formula  space group  system  functional  remark  result  experiment
NiLaO2  P4/mmm, no. 123  -  revTPSS  -  site-resolved spin magnetic moment of Ni 0.77 μB  -
double perovskite barium nickel tungstate  -  -  GGA-PBE  -  site-resolved spin magnetic moment of Ni 1.56 μB  ordered moment = 2.3 μB (perovskite, for Ni, neutron diffraction)
fcc nickel  -  -  vdW-DF-cx  -  site-resolved spin magnetic moment of Ni 0.68 μB  ordered moment = 0.6 μB (fcc, for Ni, 0 K, neutron diffraction)
beta-nickel monosulfide  -  -  revTPSS  -  site-resolved spin magnetic moment of Ni 0.00 μB  NiS (P63/mmc): ordered moment = 1.5 μB (for Ni, just below the first-order magnetic transition)
pyrite-type nickel disulfide  Pa-3, no. 205  at the r2SCAN geometry  r²SCAN with its own U and V  -  site-resolved spin magnetic moment of Ni 1.62 μB  ordered moment = 1.17 μB (for Ni, 4.2 K, neutron powder diffraction)
nickel(II) tungstate  P2/c, no. 13  -  r²SCANh  -  site-resolved spin magnetic moment of Ni 1.70 μB  ordered moment = 2.25 μB (single crystal, for Ni, single-crystal neutron diffraction)
Ni2MnGa  Fm-3m  -  r²SCAN+D4  -  site-resolved spin magnetic moment of Ni 0.55 μB; site-resolved spin magnetic moment of Mn 3.63 μB  ordered moment = 0.24 μB (L2_1, for Ni, extrapolated to 0 K, polarised neutron scattering), ordered moment = 2.27 μB (for Mn, 230 K, Mn on Mn site)
nickelphosphide (trinickel phosphide)  -  -  PBE0  -  site-resolved spin magnetic moment of Ni 0.00 μB  -
NiCO3  R-3c  -  optB86b-vdW  -  site-resolved spin magnetic moment of Ni 1.53 μB  ordered moment = 1.9 μB (for Ni, at 4.5 K, by neutron diffraction, on a powder)
CdCl2-type nickel(II) chloride  -  -  LAK  -  site-resolved spin magnetic moment of Ni 1.66 μB  ordered moment = 2.11 μB (for Ni)
MnCoNiLi3O6  C2, no. 5  -  r²SCAN+D3  -  site-resolved spin magnetic moment of Ni 1.60 μB; site-resolved spin magnetic moment of Mn 2.53 μB  -
Heusler AlHfNi2  -  -  GGA-PBEsol  -  site-resolved spin magnetic moment of Ni 0.00 μB  -
rhombohedral trinickel disulfide  -  -  HSE06+D3  D3 may have made this false  site-resolved spin magnetic moment of Ni 0.00 μB  -
rutile nickel(II) fluoride  P42/mnm, no. 136  -  r²SCAN+D4  -  site-resolved spin magnetic moment of Ni 1.70 μB  ordered moment = 2 μB (tetragonal, for Ni, 23 K)
L21 InMnNi2  -  -  HSE  -  site-resolved spin magnetic moment of Ni 0.95 μB; site-resolved spin magnetic moment of Mn 4.20 μB  ordered moment = 0.34 μB (for Ni, 15 K, XMCD), ordered moment = 3.7 μB (for Mn, 15 K, XMCD)
NiPS3  C2/m  -  optB88-vdW  -  site-resolved spin magnetic moment of Ni 1.14 μB  ordered moment = 1.05 μB (monoclinic layered honeycomb, for Ni, quoted from earlier experiment)